DFT results

We ran ωB97X-D3(BJ) on gaseous HfCl3(OCH2CF3)⁺ (doublet, rearranged, cation of: trichloro(2,2,2-trifluoroethoxo)hafnium) and found that its minimum interatomic separation between Hf and Cl is 2.286 Å and its interatomic distance d(Hf-O) is 1.908 Å. We ran ωB97M-V//r2SCAN+rVV10 on the reaction O-H* + HfI4 → O-HfI3* + HI at a full inhibitor layer of ethanol (bound by EtOH + OH* → C2H5O* + H2O; 5.9 per nm²) on a-HfO₂ with an OH site density of 6.7 sites/nm² (lateral cell area: 1.19 nm²) (remark: not checked against measurements; one patch of a glass that a learned potential made) and found that its reaction energy before product desorption, relative to the separated reactants is -0.55 eV. We ran PBEsol on rescaled r2SCAN geometries on Br bound to the Ni vacancy in cubic nickel monoaluminide [Pm3̄m, no. 221] (remark: not checked against measurements; the small cell strains the interstitial, raising its energy) and found that its log10 of the vacancy-to-host-atom ratio at which half of the bromine is trapped at 100 °C is -51.8, its log10 of the vacancy-to-host-atom ratio at which half of the bromine is trapped at 400 °C is -28.7 and its log10 of the vacancy-to-host-atom ratio at which half of the bromine is trapped at 800 °C is -18.0. When a Zn atom (bonded to 4 O at 1.90 to 2.07 Å) in amorphous InGaZnO₄ generated with a cooling rate of 3 K/ps (sample 4, generated by quenching, no defect introduced) is calculated with LAK on r2SCAN geometries (remark: such values missed their lab check; a learned potential made the glass), the ⁶⁷Zn NQCC (C_Q) is -22.1 MHz. We ran r2SCAN+rVV10 on a 2-atom Ta cluster on α-cristobalite SiO₂(101) at 4.9 F nm⁻² (most stable 3D or vertical isomer) (remark: an atom lies within the surface) and found that its minimum intra-cluster Ta-Ta bond length is 2.21 Å, its shortest interatomic distance to O in the surface is 2.28 Å, its total Bader charge of the cluster is 0.77 e, its cluster net spin magnetic moment from Hirshfeld analysis is 0.2 Bohr magnetons and its adhesion energy from a single-point free-cluster reference at the supported geometry (positive if bound) is 0.63 eV. When the gas-phase reaction Ga(acac) → Ga + acac (acac: acetylacetonato) is calculated with a collision-limit estimate on r2SCAN-D4//PBE0-D3(BJ) (remark: not checked against measurements), the log10 of the upper limit to the high-pressure-limit rate constant (s⁻¹) at 200 °C is -28.8, the log10 of the upper limit to the high-pressure-limit rate constant (s⁻¹) at 300 °C is -20.8 and the log10 of the upper limit to the high-pressure-limit rate constant (s⁻¹) at 400 °C is -15.1. We ran rev-vdW-DF2 on Mo(NH₃)Cl₃* on the Mo/N-terminated β-Mo₂N(001) surface (remark: this method missed its lab check; some starts fell apart, so it may be short-lived) and found that its E_form using solid Mo and HCl, NH₃ and H₂ gases as references is -5.62 eV. We ran r2SCAN+rVV10 on atomic F adsorbed on fluorinated β-Ga2O3(010), with 2.9 terminal F and 8.7 bridging F per nm² (areal density of adsorbates: 0.73 nm⁻²) (remark: the surface is metastable, as it has a lower form; a bond of the surface opens) and found that its total Bader charge summed over the adsorbate atoms, net of nuclear charge is -0.78 e, its ΔE_vac on adsorption is 0.56 eV and its absolute Hirshfeld spin moment of the adsorbate is 0.00 Bohr magnetons. Experiment gives Ti2PbC (P63/mmc) a = 3.2, c = 13.81 Å (MAX phase). When Ti2PbC [P63/mmc] is calculated with RPBE, the unit cell dimension a is 3.2508 Å and the unit-cell edge length c is 14.1702 Å. When the aqueous cleavage of the In-O bond of In(OH)2(H2O)-OZn(OH)(H2O)2 (a cluster model of an oxide of In, Ga, Zn or Sn, such as IGZO or ITO) by H2O2 (keeping its O-O bond) (microsolvated by 3 extra waters, 1 mol/L etchant, metal binds the entering ligand first) is calculated with ωB97M-V/SMD//B3LYP-D4 (remark: this method missed its lab check; the metal has fewer neighbors than in many solids, so may react far more easily than its film; the metal may hold too few waters; ωB97M-V's barriers on metals are below measured ones; forms with a further bridge, which can be much lower, were left out), the largest free energy barrier at 25 °C measured from the reactants or any preceding minimum is 43.0 kJ mol⁻¹ and the log10 of the Eyring rate constant per bond (s⁻¹) at 25 °C and 1 M etchant is 5.3. When an O atom (bonded to 2 In and 1 Ga; 2.77 Å from the defect) at an O vacancy (charge +2; the missing O was bonded to 3 In and 1 Zn; nearest metals Zn at 2.1 Å, In at 2.4 Å, In at 2.7 Å, In at 2.8 Å and Ga at 3.2 Å) in amorphous multicomponent oxide with In, Ga and Zn cations in a mole ratio of 4:1:1 is calculated with r2SCAN meta-GGA (remark: not checked against measurements; a learned potential made the glass; includes a lasting rearrangement of the glass; without the cell's charged background, about 0.2 eV higher per unit of positive charge; with the core hole its sign may differ), the ΔEB(O 1s, initial state) with respect to the pristine-film O average is 0.11 eV and the change in the atom's initial-state O 1s binding energy on introducing the defect is 0.38 eV. We ran r2SCAN-D4/SMD//B3LYP-D4 on the aqueous reaction HF + H16Si10 (SMILES [SiH2]1[SiH]2[SiH2][SiH]3[SiH2][SiH]1[SiH2][SiH]([SiH2]2)[SiH2]3) → H15FSi10 (SMILES F[SiH]1[SiH]2[SiH2][SiH]3[SiH2][SiH]([SiH2]2)[SiH2][SiH]1[SiH2]3) + H2 (undissociated species, c = 1 mol/L, pure H2O as implicit solvent only) (remark: checked against only a few measurements; the continuum hydrates HF too weakly) and found that its change in Gibbs energy on reaction at 25 °C is -80.7 kJ mol⁻¹. When t-phase (P42/nmc) ZrO₂ with La and Ga dopants on 3.12% and 3.12% of the cation sites and compensating vacancies on 1.56% of the O sublattice (σ = 0, single SQS configuration, Zr₃₀LaGaO₆₃) is calculated with DFT (PBEsol) (remark: the same calculation in r2SCAN+rVV10 missed its lab check), the ΔE vs. Pca2_1 is -12.1 meV per formula unit. We ran r2SCAN meta-GGA on N_O in amorphous In-Ga-Zn-O (In:Ga:Zn = 1:1:4) (site: O, original bond lengths: O–Zn 1.97 and 1.97 Å, O–In 2.08 and 2.48 Å) (remark: a learned potential made the glass; not checked against measurements, and a related check on crystals missed; a single hole may be bound too weakly; one site in one model) and found that its E_CBM - E(+/0) is 0.41 eV, its E_CBM - E(0/−) is 0.55 eV, its E(+/0) - E_VBM is 0.75 eV and its E(0/−) - E_VBM is 0.62 eV. We ran PBE0-D3(BJ)/SMD//B3LYP-D4 on the aqueous SiH₂(SiH₃)–Br + H₃O⁺ acid hydrolysis reaction (Si–Br cleavage, cluster model of Si following a halogen etch) (microsolvated by 3 extra waters, 1 mol/L etchant, associative route) (remark: this method missed its lab check; no saddle was found, so a constrained structure stands in for it; probably too high, as the hydronium must stay beside the bond) and found that its ΔG_TS1 relative to the sum of the isolated reactants (Si–O bond making, T = 25 °C) is 54.8 kJ mol⁻¹. We ran LAK on r2SCAN geometries on an O atom (bonded to 3 In and 1 Zn; 3.74 Å from the defect) at an O vacancy holding one H (charge +1; as H on metal; the missing O was bonded to 1 In and 3 Zn; nearest metals Zn at 1.9 Å, In at 1.9 Å, Zn at 2.1 Å, Zn at 2.6 Å and Zn at 3.3 Å) in amorphous oxide of In and Zn in the atomic ratio 1:1 (remark: such values missed their lab check; a learned potential made the glass) and found that its C_Q(¹⁷O) is -2.87 MHz. When vanadium at the Sn position in cassiterite (tin dioxide) (charge +1, atom: O with 1 V at 1.88 Å and 2 Sn at 2.14 to 2.15 Å, 1.9 Å from the defect) is calculated with r2SCAN ΔSCF (remark: such values missed their lab check), the O 1s core-level shift relative to the perfect crystal is 0.24 eV, the initial-state term of ΔEB(O 1s) (defective minus perfect crystal) is 0.87 eV and the screening contribution to the O 1s binding-energy shift with respect to the pristine crystal is -0.63 eV. When the reaction 4 RuCp2(g) + 26 Al(CH3)2Cl(g) → Ru4Al13(s) + 13 Al(CH3)Cl2(g) + 20 C2H2(g) + 39 CH3(g) is calculated with RPBE//rev-vdW-DF2 (remark: this method missed its lab check, putting depositions too far uphill), the ΔEel for the reaction is 97.65 eV, the ΔrG at 200 °C, pi = 1 bar for every gas is 63.67 eV, the ΔrG at 300 °C, pi = 1 bar for every gas is 57.64 eV and the ΔrG at 400 °C, pi = 1 bar for every gas is 51.62 eV. When a Si dangling bond (backed by three O) with added F near the interface of SiO2 on Si(001) (model 3) (3.6 Å into the amorphous SiO2 from interface 2) is calculated with HISS (remark: one site in one model; the site was built around H, so may be tight; a lower structure may be missing; not checked against measurements), the F binding energy at fixed charge state q = 0 (free-atom reference, positive = bound) is 7.09 eV, the energy gained on binding a free fluorine atom when the Fermi level lies at the valence band maximum of silicon is 6.82 eV, the F detachment energy to a free atom (electron chemical potential at Si midgap, positive if bound) is 7.09 eV and the dissociation energy to release a free F atom with the Fermi level at the CBM of Si (positive if bound) is 7.09 eV. We ran LC-ωPBE-D3(BJ)/SMD//B3LYP-D4 on the aqueous oxidation of the Ge-H bond of GeH(GeH3)2-H (a cluster model of germanium) by peracetic acid with HF (one-step oxidation mechanism, with 3 additional explicit waters, etchant as a preformed complex at 1 M) (remark: this method missed its lab check; the change with temperature is unreliable; B3LYP-D4 and ωB97M-V disagree, so the saddle may be misplaced; ωB97M-V's barriers for Ge and SiGe are far above those from measured etch rates) and found that its log10 of the Eyring rate constant per bond (s⁻¹) at 80 °C and 1 M preassociated etchant is -9.1. We ran B3LYP-D4/C-PCM on the third transition state in the aqueous cleavage of the Ge-O bond of GeCl3-OGeH3 (a cluster model of GeO2) by acid hydrolysis with H3O⁺ (3 further explicit waters, etchant at 1 mol/L, associative path; at this point: H transfer) and found that its interatomic distance r(Ge-O) for the bond to the departing group is 1.984 Å and its unsigned wavenumber of the imaginary mode is 340 cm-1. Measurements on undoped MoP (P-6m2) find a band gap of 0 eV (a metal, no gap). When a free-standing [0001] NW (diameter 0.48 nm) of hexagonal molybdenum phosphide [P6̄m2, no. 187] (Mo₂P₂ per period, 4 atoms in total) is calculated with PBEsol + non-self-consistent spin-orbit coupling on rescaled r2SCAN geometries (remark: partly reconstructed from the ideal cut), the computed band gap is 0.34 eV. We ran HSE06-D3(BJ)//r2SCAN+rVV10 on the reaction Ni(CNCH3)* + 2 Cl* → Ni vacancy + NiCl2(CNCH3)(g) at a top Ni atom (originally bonded to 5 Cl) on NiCl2(10-14) (1.44 nm² cell) (remark: not checked against measurements; another spin state is close in energy) and found that its etch product desorption energy is 3.11 eV. When in-plane Si diffusion in the Σ5 (310)/[001] symmetric tilt GB of BCC Mo is calculated with r2SCAN meta-GGA (remark: this method missed its lab check), the diffusion activation energy along [001], including any defect formation is 2.30 eV, the diffusion activation energy along [13̄0], including any defect formation is 2.30 eV, the activation energy in the easiest direction minus the bulk value is -1.94 eV and the segregation-corrected activation energy difference, Qgb + E_seg − Q_bulk (easiest direction) is -2.51 eV.